With r²SCAN+D4, we obtain for BiCu2SbSe2S2 [Pmn21, no. 31] a bulk modulus of 53 GPa.
Calculations on TiV2C2 [P-3m1, no. 164] with r2SCAN meta-GGA yield a net magnetic moment of 0.00 μB/atom.
Calculations on KSc5S6 [P-3m1, no. 164] with r2SCAN meta-GGA yield a net magnetic moment of 0.00 μB/atom.
With r²SCAN+U, we obtain for Ti22Ta2O49 [Pmm2] a volume of 11.4 Å³/atom.
Calculations on TlSi18As6 [P-31m, no. 162] with r2SCAN meta-GGA yield a formation energy of -0.02 eV/atom.
Calculations on Cu2SiSe3 [Cmc21, no. 36] with r²SCAN+rVV10 yield a density of 5.31 g/cm³, an energy above competing phases of 21 meV/atom and a cohesive energy of 3.87 eV/atom. In the lab, Cu2SiSe3 (β, monoclinic, Cc) shows a density of 5.15 g/cm³.
Calculations on YAl3Se6 [P-31c, no. 163] with a calculation of Ce³⁺'s light (r²SCAN+U ΔSCF and a learned potential's force constants) yield a width of each of Ce³⁺'s two emission bands at 300 K of 149 meV.
Calculations on Mg7Zn5O12 [P4/mmm] with HSE06 hybrid DFT yield an electron mass in HSE06, in the lightest direction of 0.29 mₑ, an electron mass in HSE06, in the heaviest direction of 0.31 mₑ, a least vertical distance from the electrons' band to the next, near its edge, in HSE06 of 1.64 eV, an assured density-of-states mass of the electrons in HSE06 of 0.29 mₑ and a least vertical distance from the electrons' band to the next, near its edge, in HSE06, up to 5 eV of 1.64 eV.
Calculations on AgCu2TaTe2S2 [P2, no. 3] with DD-r²SCANH with spin-orbit coupling yield an excess of the least direct gap over the band gap by DD-r2SCANH of 0.53 eV.
Calculations on KIr2O3(OH) [R-3m, no. 166] with r2SCAN meta-GGA yield a density of 7.61 g/cm³ and a cohesive energy of 4.47 eV/atom.
With r2SCAN meta-GGA, we obtain for tantalum borate [I41/amd, no. 141] a shear modulus of 171 GPa and a Young's modulus of 432 GPa.
Calculations on MoCrAl3Si [Pc, no. 7] with r2SCAN meta-GGA yield a bulk modulus of 129 GPa.
With GGA-PBEsol, we obtain for K2Ag7Cd8 [P-3, no. 147] a formation energy of -0.03 eV/atom.
Calculations on Sr3SnTe4 [R-3m, no. 166] with HSE06 hybrid DFT yield a calculated least direct gap of 1.96 eV, a density of 5.09 g/cm³ and an energy above competing phases of 29 meV/atom.
Calculations on K2ZnTe2 [Ibam, no. 72] with r2SCAN meta-GGA yield a bulk modulus of 19 GPa.
With r2SCAN meta-GGA, we obtain for the (013) surface of Ta7WSi16 [F222] a surface energy of 2.12 J/m2.
With r2SCAN meta-GGA, we obtain for MnBe2P2 [Pnnm, no. 58] a net magnetic moment of 0.00 μB/atom.
Calculations on ordered Fe2Ga0.5Al2.5 [Pmmm, no. 47] with r2SCAN meta-GGA yield a shear modulus of 75 GPa and a Young's modulus of 184 GPa.
Calculations on TlLa15In15RhO48 [P1, no. 1] with HSE06 hybrid DFT yield a calculated band gap with spin-orbit coupling of 2.52 eV, a density of 7.32 g/cm³ and an energy above competing phases of 8 meV/atom.
With r2SCAN meta-GGA, we obtain for the (010) surface of CsBiO2 [C2/c] an ionization energy of 3.71 eV.
With r2SCAN meta-GGA, we obtain for Sc3TiC2 [P63/mmc, no. 194] a density of 3.52 g/cm³, a cohesive energy of 5.88 eV/atom and a states at Fermi level of 0.305 per eV per atom.
Calculations on Cs2TaF7 [P1] with r2SCAN meta-GGA yield a calculated least direct gap of 6.23 eV and a calculated band gap with spin-orbit coupling of 6.13 eV.
With r2SCAN meta-GGA, we obtain for Ca6Sn2O [Fm-3m, no. 225] a formation energy of -1.23 eV/atom.
With r2SCAN meta-GGA, we obtain for Cs2LaPd5As2 [I4/mmm, no. 139] a volume of 25.1 Å³/atom.